DFT results

NbCo2Ni (P4/mmm)
functional: DFT-PBEsol
density of states within about 0.2 eV of the Fermi energy: 0.650 states/eV per atom
average electron speed at the Fermi level: 2.458 10⁵ m/s
degree of spin polarisation around EF: -52.71 %
arithmetic mean of the Voigt and Reuss shear moduli: 131.9 GPa
Young's modulus E in the Hill approximation: 336.4 GPa
elastic stiffness constant C11: 385.3 GPa

In2B4As3N3 (P3m1)
functional: DFT (r2SCAN)
density of states within about 0.4 eV of the Fermi energy: 0.132 states/eV per atom

Pb4CdS4Se (R3m)
functional: hybrid DFT (HSE06)
computed minimum direct band gap: 1.000 eV

RbSnInBr4Cl2 (C2), -0.8% equibiaxial strain in (001)
functional: r2SCANh
computed band gap: 3.08 eV

Cu6In2N (Fm-3m), on the lattice of Ni6In2N
functional: DFT (r2SCAN)
⟨dNN⟩: 2.131 Å
Cu-site bond distance averaged over the first neighbor shell: 1.978 Å

Ga2GeS (R-3m)
functional: PET-OMat-S (machine-learned potential)
B0: 55 GPa

Cs2LiBiCl6 (Fm-3m)
functional: DFT (r2SCAN)
lowest zone-center optical phonon frequency (negative if imaginary): 36.97 1/cm

RuSi (Pnma), at the lattice parameters of PtSi
functional: DFT (LDA)
density of states within about 0.2 eV of the Fermi energy: 0.902 states/eV per atom

Ni3Al2Sn (P-3m1)
functional: DFT (LDA)
ΔEf: -0.48 eV atom⁻¹

ordered Zr0.5Ti0.5GeSb (P4mm)
functional: hybrid DFT (HSE06)
V/N: 19.7 Å3/atom

RbCoSe2 (I-4m2)
functional: OFR2
density of states within about 0.2 eV of the Fermi energy: 0.900 states/eV per atom

AlB2P2As (I-4m2)
functional: AM05
directional harmonic mean hole mass ⟨1/mh*⟩⁻¹: 0.280 m0

ZnHfN2 (P3m1)
functional: PET-OMat-S (machine-learned potential)
ΔEf: -1.05 eV atom⁻¹

Hf2ZrGa3Al6 (Fmmm)
functional: hybrid DFT (HSE06)
V/N: 17.3 Å3/atom

IrGa2 (Immm)
functional: rev-vdW-DF2
ΔEf: -0.32 eV atom⁻¹

Hg6S3SeTe2 (C2/m)
functional: DFT (r2SCAN)
density of states within about 0.4 eV of the Fermi energy: 0.418 states/eV per atom

Ti2Hf5C7 (R3m)
functional: r2SCAN+SOC
directional harmonic mean hole mass ⟨1/mh*⟩⁻¹: 1.185 m0

Mo3Ru4Al (Cmmm)
functional: SOGGA
density of states within about 0.2 eV of the Fermi energy: 0.625 states/eV per atom

ordered W0.5Mo0.5S1.75Se0.25 (P3m1), -0.75% equibiaxial strain in (0001)
functional: r2SCAN+D3(BJ)
computed minimum direct band gap: 1.452 eV

CaRuO3 (Cmcm)
functional: HSE03
remark: doubtful: a missing or small moment may come from starting with too little spin, or none
computed band gap: 0.00 eV
experiment: CaRuO3 (Pnma): band gap = 0 eV (a metal, no gap)

CaTlSeI (R3m)
functional: r2SCAN+rVV10
effective mass of electrons: 1.23 m0

As2Se3 (P-3m1)
functional: rev-vdW-DF2
computed band gap: 0.42 eV
experiment: As2Se3 (amorphous): optical gap = 1.8 eV (approximate)

NaCl-type CdSe
functional: MS2
V/N: 22.7 Å3/atom
experiment: CdSe (P63mc): volume = 28.05 Å³/atom (diffraction)

LaYCo (Immm), at 6 GPa
functional: DFT-PBEsol
V/N: 22.2 Å3/atom

ordered TcAs1.5P2.5 (P1), at the lattice parameters of Mn2As3P5
functional: DFT-PBEsol
lowest zone-center optical phonon frequency (negative if imaginary): 111.5 1/cm

CuIrGeS4 (Imma)
functional: DFT-PBEsol
directional harmonic mean hole mass ⟨1/mh*⟩⁻¹: 0.534 m0
arithmetic mean of the Voigt and Reuss shear moduli: 57.97 GPa
Young's modulus E in the Hill approximation: 148.1 GPa
VRH Poisson's ratio: 0.277
polycrystalline longitudinal elastic wave velocity vl: 5.443 km/s

Sr2CrNbO6 (C2/m), at 2 GPa
functional: DFT (r2SCAN)
remark: not the ground state
V/N: 12.1 Å3/atom

ordered Cd0.125Hg0.5Zn0.375Te (P3m1)
functional: hybrid DFT (HSE06)
computed minimum direct band gap: 0.605 eV

V3Cu2 (I4/mmm)
functional: LAK
density of states within about 0.2 eV of the Fermi energy: 0.673 states/eV per atom

ordered Hf0.5Ti0.5NbGe (I4mm)
functional: hybrid DFT (HSE06)
remark: without LO-TO splitting
highest optical phonon frequency at Γ: 306 1/cm

Hf2Ti2CN3 (Cmmm)
functional: DFT-PBEsol
ΔEf: -1.65 eV atom⁻¹

ordered SrMg0.5Zn0.5 (P4mm)
functional: r2SCAN+SOC
V/N: 33.7 Å3/atom